When Ti₄CrN₅ (space group R3̄m) is calculated with PET-OMat-S (machine-learned potential), the volume is 9 Å³/atom. We ran TPSS on TiFeIr₆ (space group P6̄m2) (remark: not the ground state) and found that its calculated band gap is 0.0 eV. When W₂VSnSe₈ (space group P3m1) is calculated with rev-vdW-DF2, the density is 7.380 g/cm³, the mean distance to the nearest neighbour is 2.583 Å, the lattice constant a is 3.491 Å, the lattice constant c is 24.92 Å and the mean distance from the Se site to its 3 nearest neighbours is 2.583 Å. When C₁₀H₁₄FeN₄O₁₂ (space group P1̄) is calculated with r2SCAN+rVV10 (remark: doubtful: two programs disagree under rVV10), the lattice constant b is 7.832 Å. Experimentally, C10H14FeN4O12 (P-1) has a = 5.036, b = 9.626, c = 8.128 Å (292 K, X-ray diffraction, on the paper's own axes). We ran vdW-DF-cx on Mo₂RhCo (space group P4/mmm) and found that its volume is 14 Å³/atom. When α-SnSe (strained +2.25% in shear between [010] and [001]) is calculated with vdW-DF2, the electron effective mass is 0.22 m_e. When B19 TiPd (space group Pmma) (uniaxial strain ε = -1.2% along [100]) is calculated with GGA-PBEsol, the volume is 15 Å³/atom. Experiment gives unstrained TiPd (Pm-3m) a volume of 16.08 Å³/atom (diffraction). We ran HSE06+D3 on ZrSe₃ (space group P2₁/m) (strained +2.25% in shear between [010] and [100]) and found that its calculated band gap is 1.0 eV. As measured, unstrained ZrSe3 (ZrSe3 type, P21/m) has an optical gap of 1.25 eV. We ran HSE on FeIr₄Mg₃ (space group P4/mmm) (remark: without LO-TO splitting) and found that its highest zone-center phonon is 373 cm-1. When SnCd₃SSe₃ (space group I4mm) is calculated with MACE-MPA-0 (machine-learned potential), the elastic constant C44 is 20.65 GPa, the Poisson's ratio (Hill average) is 0.307, the longitudinal speed of sound in a polycrystal is 3.723 km/s, the transverse speed of sound in a polycrystal is 1.965 km/s and the elastic Debye temperature is 227.1 K. We ran r²SCAN on InGaWO₆ (space group P3̄1c) and found that its elastic constant C33 is 216.4 GPa, its elastic constant C44 is 72.35 GPa, its Poisson's ratio (Hill average) is 0.313, its longitudinal speed of sound in a polycrystal is 6.153 km/s, its transverse speed of sound in a polycrystal is 3.211 km/s and its elastic Debye temperature is 474.6 K. When CaCoAs₂ (space group P4/nmm) (at 6 GPa) is calculated with r²SCAN, the calculated band gap is 0.0 eV. We ran rVV10 on C3H5ClN2Se (space group P21/c) and found that its bulk modulus is 12 GPa. When Cr₅Co (space group Cmmm) is calculated with GGA-PBEsol (remark: doubtful), the density of states within about 0.2 eV of the Fermi level is 0.763 states/eV per atom, the spin polarisation near the Fermi level is 41.95 %, the largest spin moment on one atom is 1.119 μB, the magnetocrystalline anisotropy (positive for an easy axis) is 0.002 meV/atom, the magnetocrystalline anisotropy per volume (positive for an easy axis) is 0.034 MJ/m³ and the orbital moment of the most magnetic element is 0.042 μB. We ran GGA-PBEsol on wolframite InTaO4 (space group P2/c) (-2% uniaxial strain along [100]) (remark: doubtful) and found that its hole mass (harmonic mean over directions) is 2.072 m_e. When ZrVSi₂O₇ (space group C2) (ferromagnetically ordered) is calculated with optB88-vdW, the magnetic moment is 0.3 μB/atom. When KInF₃ (space group R3̄) is calculated with GGA-PBEsol, the formation energy is -2.5 eV/atom. When MgSnN₂ (space group R3̄m) is calculated with r2SCAN+D3(BJ), the hole mass (harmonic mean over directions) is 0.959 m_e. When Ir₂Pb₅ (space group C2/c) is calculated with HSE, the volume is 24 Å³/atom. We ran r²SCAN on LaZnGe (space group P6₃/mmc) and found that its bulk modulus is 77 GPa. We ran r²SCAN on CsNpCuS₃ (space group Cmcm) (uniaxial strain ε = +3% along [010]) and found that its largest spin moment on one atom is 3.169 μB. We ran SevenNet-0 (machine-learned potential) on K₆H₂ClF₃ (space group Cm) and found that its lowest optical phonon at the zone centre (negative if imaginary) is 48.83 cm⁻¹. When Co₇Sn (space group Fm3̄m) is calculated with OFR2 (remark: doubtful), the density of states within about 0.2 eV of the Fermi level is 0.995 states/eV per atom. We ran r²SCAN on Mg₃MnO₄ (space group Pmmm) and found that its longitudinal speed of sound in a polycrystal is 8.725 km/s, its transverse speed of sound in a polycrystal is 5.179 km/s and its elastic Debye temperature is 800.5 K.